DFT results

Rb4WRe2O12 (P-3); DFT (r2SCAN); static dielectric constant 6.1
orthorhombic TlCa2SbTe4 (No. 65); DFT (LDA); static dielectric constant 67.4
trigonal Rb2CuRhBr6 (No. 164); r2SCAN+rVV10; static dielectric constant 8.9
triclinic CsSbO(OH)4 (No. 2); hybrid DFT (HSE06); static dielectric constant 6.6
tetragonal Cu2ZnBr4 (No. 111); DFT (r2SCAN); static dielectric constant 6.5
BaLa2PdO5 (P4/mbm); DFT (r2SCAN); static dielectric constant 29.3
orthorhombic PbIBr (No. 62); r2SCAN+rVV10; static dielectric constant 38.4
monoclinic SrPbO2 (No. 15); DFT (r2SCAN); static dielectric constant 36.4
monoclinic BiSbTeSe2 (No. 11); r2SCAN+rVV10; static dielectric constant 82.8 [experiment: BiSbTeSe2 (alloy, R-3m): static permittivity 200 (in the basal plane, Drude-Lorentz fit of far-infrared reflectivity)]
orthorhombic Li2MgGeO4 (No. 31); DFT (r2SCAN); static dielectric constant 5.9
tetragonal Li2SrSiS4 (No. 121); DFT (r2SCAN); static dielectric constant 8.8
tetragonal Tl2AgCuI4 (No. 121); DFT (r2SCAN); static dielectric constant 20.5
tetragonal LiTlTe2 (No. 122); r2SCAN+rVV10; static dielectric constant 13.8
monoclinic Ba2Bi2O2Se3 (No. 12); DFT (r2SCAN); static dielectric constant 48.3
Na3Pb2Cl7 (Cm); DFT (PBEsol); static dielectric constant 15.5
orthorhombic OsAsP (No. 31); r2SCAN+rVV10; static dielectric constant 28.1
BaPbF4 (P4/mmm); DFT (r2SCAN); static dielectric constant 54.9
monoclinic RuSi2P2 (No. 9); DFT (r2SCAN); static dielectric constant 21.2
TlF (Cmcm); r2SCAN+rVV10; static dielectric constant 22.3
orthorhombic NaLiWO4 (No. 63); DFT (r2SCAN); static dielectric constant 5.8
orthorhombic NaSrBO3 (No. 62); hybrid DFT (HSE06); static dielectric constant 10.9
Cs2PbBi2Te5 (R3m); r2SCAN+rVV10; static dielectric constant 36.5
ZrO2 (Pnma); DFT (r2SCAN); static dielectric constant 17.3 [experiment: ZrO2 (phase not stated): static permittivity 25 (gate dielectric)]
tetragonal LuIn6P7S28 (No. 82); r2SCAN+rVV10; static dielectric constant 8.9
orthorhombic BiSBr (No. 62); r2SCAN+rVV10; static dielectric constant 31.5
triclinic Sr3Ru(CN)4 (No. 2); r2SCAN+rVV10; static dielectric constant 15.5
monoclinic LiTe2Cl3 (No. 12); r2SCAN+D4; static dielectric constant 44.9
cubic Ra2ScSbO6 (No. 225); DFT (r2SCAN); static dielectric constant 20.2
orthorhombic BiNbO4 (No. 52); hybrid DFT (HSE06); static dielectric constant 49.2 [experiment: static permittivity 41.5 (ceramic, microwave, with 0.4 wt% B2O3 sintering aid, sintered 960 C)]
rhombohedral NaNbO3 (No. 161); DFT (r2SCAN); static dielectric constant 39.6 [experiment: NaNbO3 (perovskite, Pbcm): static permittivity 350]
hexagonal MgS (No. 186); DFT (r2SCAN); static dielectric constant 6.3 [experiment: MgS (rock salt, Fm-3m): static permittivity 11]
Cs4MgGe3Cl12 (R3m); r2SCAN+rVV10; static dielectric constant 27.2